Calculated properties

1. tetragonal GaIr$_2$Hf (I4/mmm, tetragonal), -2.4% isotropic strain within the (001) plane: TM volume per atom 15.1 Å3/atom
2. orthorhombic NiNbSi (Imma, orthorhombic): r2SCAN volume per atom 13.0 Å3/atom
3. tetragonal Al$_2$YLa$_5$C$_2$ (I4/mmm, tetragonal): PBEsol volume per atom 26.3 Å3/atom
4. orthorhombic Zn$_6$Pd$_3$ZrHf$_2$ (Imm2, orthorhombic): HISS volume per atom 16.0 Å3/atom
5. tetragonal MgAg$_2$GeTe$_4$ (I$\bar{4}$, tetragonal): mBEEF volume per atom 31.7 Å3/atom
6. monoclinic SnCuYSe$_2$S (Cc, monoclinic): r2SCAN+rVV10 volume per atom 23.3 Å3/atom
7. tetragonal potassium hydrogen sulfide (I4mm, tetragonal): PET-MAD-S 1.6 (machine-learned potential) volume per atom 25.1 Å3/atom
8. tetragonal Hg$_2$SSe (I$\bar{4}$2d, tetragonal): r2SCAN (remark: doubtful: two programs disagree under PBEsol) volume per atom 27.7 Å3/atom
9. BaAg2Ga (R-3m): SevenNet-l3i5 (machine-learned potential) volume per atom 27.2 Å3/atom
10. monoclinic Sn$_2$Ge$_2$S$_3$Se (Cm, monoclinic), -2% isotropic strain within the (001) plane: PET-OMat-S (machine-learned potential) volume per atom 23.7 Å3/atom
11. monoclinic PtHf$_2$Se$_3$STe$_2$ (Cm, monoclinic), +3% isotropic strain within the (001) plane: SevenNet-l3i5+D3(BJ) (machine-learned potential) volume per atom 25.1 Å3/atom
12. Cu2HgSnS4 (I-42m): HSE06 volume per atom 21.6 Å3/atom
13. tetragonal MgPb$_3$Se$_4$ (P4/mmm, tetragonal): HISS volume per atom 27.3 Å3/atom
14. rhombohedral Fe$_3$ZnY$_2$ (R$\bar{3}$m, rhombohedral): PET-OMat-S (machine-learned potential) volume per atom 16.4 Å3/atom
15. orthorhombic BiSnAu$_3$Sb (Cmcm, orthorhombic): r2SCAN+SOC volume per atom 23.9 Å3/atom
16. tetragonal Al$_2$GaBN$_4$ (I$\bar{4}$, tetragonal): TM volume per atom 9.4 Å3/atom
17. tetragonal Ca$_2$MgNBi (P4/mmm, tetragonal): PBEsol volume per atom 20.8 Å3/atom
18. SiC (Imm2): r2SCAN volume per atom 10.9 Å3/atom; vs experimental value: SiC (R3m): volume 10.33 Å³/atom (diffraction)
19. tetragonal Zr$_2$N (I4$_1$/amd, tetragonal), +3% isotropic strain within the (001) plane: HSE06 volume per atom 16.8 Å3/atom
20. Na2ThSb2 (P-3m1): r2SCAN volume per atom 31.8 Å3/atom
21. orthorhombic Mo$_2$Nb$_3$ (Fmmm, orthorhombic): PBEsol volume per atom 16.5 Å3/atom
22. orthorhombic WTa (Cmmm, orthorhombic): r2SCAN volume per atom 16.9 Å3/atom
23. post-aragonite strontium carbonate: MS-PBEl volume per atom 12.4 Å3/atom; vs experimental value: SrCO3 (Pnma): volume 12.84 Å³/atom (diffraction)
24. orthorhombic AuNa$_4$Br$_3$ (Cmmm, orthorhombic): PET-OMAD-S (machine-learned potential) volume per atom 26.3 Å3/atom
25. monoclinic AlCdCuSe$_3$ (Cm, monoclinic): r2SCAN volume per atom 23.8 Å3/atom
26. rhombohedral NiPt (R$\bar{3}$m, rhombohedral), +1% isotropic strain within the (11$\bar{2}$0) plane: SevenNet-l3i5 (machine-learned potential) volume per atom 13.6 Å3/atom
27. monoclinic Si$_2$GeGa (Cm, monoclinic): LAK volume per atom 20.3 Å3/atom
28. tetragonal iron palladium (I4$_1$/amd, tetragonal), +1% isotropic strain within the (001) plane: OFR2 volume per atom 13.5 Å3/atom
29. rhombohedral YFrSe$_2$ (R$\bar{3}$m, rhombohedral), -0.8% uniaxial strain parallel to [11$\bar{2}$0]: r2SCAN volume per atom 33.3 Å3/atom
30. anatase titania, +1% isotropic strain within the (100) plane: r2SCAN volume per atom 11.6 Å3/atom; vs experimental value: unstrained TiO2 (I41/amd): volume 11.36 Å³/atom (diffraction)
31. rock-salt TiC (Fm-3m): SevenNet-l3i5 (machine-learned potential) volume per atom 10.2 Å3/atom; vs experimental value: volume 10.13 Å³/atom (diffraction)
32. hexagonal ZnTi$_4$C$_2$S (P$\bar{6}$m2, hexagonal): r2SCAN volume per atom 13.1 Å3/atom